Simulation summary

HSE06+D3(BJ) predicts that Sb2S2Te (R3m) has a calculated widest DOS gap near the Fermi level E_F of 1.051 eV and a calculated energy gap between occupied and unoccupied states of 1.051 eV.

DFT-HSE06 gives a F(O) center (site 2 of 2) in BaNi2V2O8 (R-3) (1 in 32) a calculated widest DOS gap near the Fermi level E_F of 2.557 eV, a calculated energy gap between occupied and unoccupied states of 2.557 eV, a total spin magnetic moment of the cell of 1 μB and a max. atomic spin moment m_s of 1.736 μB.

r2SCAN+D3(BJ)-ATM predicts that a Se(Ti) center in monoclinic Ba2TiO4 (1 in 4) has a calculated widest DOS gap near the Fermi level E_F of 3.595 eV and a calculated energy gap between occupied and unoccupied states of 3.595 eV.

DD-r2SCANH predicts that a Va(Cl)^{×} center in NaICl2 (R-3m) (28-atom cell) (remark: doubtful: the run may have ended in a false, metastable or unconverged electronic or spin state) has a calculated widest DOS gap near the Fermi level E_F of 2.544 eV, a calculated energy gap between occupied and unoccupied states of 2.544 eV, a total spin magnetic moment of the cell of 1 μB and a max. atomic spin moment m_s of 0.572 μB.

DFT-HSE06 predicts that a P(Al)^{×} center (site 1 of 5) in ordered AlP0.75As0.25 (Amm2) (32-atom cell) has a calculated widest DOS gap near the Fermi level E_F of 0.953 eV and a calculated energy gap between occupied and unoccupied states of 0.148 eV.

DFT-HSE06 gives a Be(Mg) center in CsKMgPb (P2_1/m) (1 in 8) a calculated widest DOS gap near the Fermi level E_F of 0.436 eV and a calculated energy gap between occupied and unoccupied states of 0.436 eV.

DFT-HSE06 gives an As(Nb) center in fergusonite YNbO4 (C2/c) (1 in 4) a calculated widest DOS gap near the Fermi level E_F of 5.638 eV and a calculated energy gap between occupied and unoccupied states of 5.638 eV. In experiments on undoped YNbO4 (monoclinic fergusonite, C2/c), the band gap is 4.56 eV (powder, 300 K, diffuse reflectance).

B3LYP predicts that K2BaMnV2O8 (P-3m1) has a calculated widest DOS gap near the Fermi level E_F of 4.290 eV, a calculated energy gap between occupied and unoccupied states of 4.290 eV and a max. atomic spin moment m_s of 4.408 μB.

MS1 predicts that CsCuSe4 (P2_12_12_1) has a calculated widest DOS gap near the Fermi level E_F of 0.988 eV and a calculated energy gap between occupied and unoccupied states of 0.988 eV.

DFT-HSE06 predicts that a neutral Al-on-In antisite (site 1 of 2) in In2Ga2Al3N7 (Cm) (28-atom cell) has a calculated widest DOS gap near the Fermi level E_F of 2.900 eV and a calculated energy gap between occupied and unoccupied states of 2.900 eV.

HISS predicts that a S(Cl)^{×} center (next to 2 Gd) in Gd2SCl4 (C2/c) (28-atom cell) has a calculated widest DOS gap near the Fermi level E_F of 2.451 eV, a calculated energy gap between occupied and unoccupied states of 2.265 eV, a total spin magnetic moment of the cell of 57 μB and a max. atomic spin moment m_s of 7.008 μB.

TASK gives La2Se3 (P2_1/m) a calculated widest DOS gap near the Fermi level E_F of 1.734 eV and a calculated energy gap between occupied and unoccupied states of 1.734 eV. In experiments on La2Se3 (I-43d), the band gap is 2.3 eV.

DFT (LDA) predicts that Ta substituting for Zr in BaZrO3 (I4/mcm) (1 in 8) has a calculated widest DOS gap near the Fermi level E_F of 2.925 eV and a calculated energy gap between occupied and unoccupied states of 0.000 eV. When undoped BaZrO3 (Pm-3m) is measured, the band gap is 4.97 eV (powder, 295 K, diffuse reflectance).

DD-r2SCANH gives In2Si2O7 (C2/m) a calculated widest DOS gap near the Fermi level E_F of 6.425 eV and a calculated energy gap between occupied and unoccupied states of 6.425 eV.

HISS predicts that an Al(Ga) center (next to 1 Ga, 1 S and 2 Te) in a sheet of Ga3TeSeS (8.33% Al) (remark: doubtful: the k-mesh, or the interpolation on it, may be too coarse) has a calculated widest DOS gap near the Fermi level E_F of 2.655 eV and a calculated energy gap between occupied and unoccupied states of 2.655 eV.

DFT (LDA) predicts that a Te(P) center in K3InP2 (C2/c) (1 in 8) has a calculated widest DOS gap near the Fermi level E_F of 0.568 eV and a calculated energy gap between occupied and unoccupied states of 0.000 eV.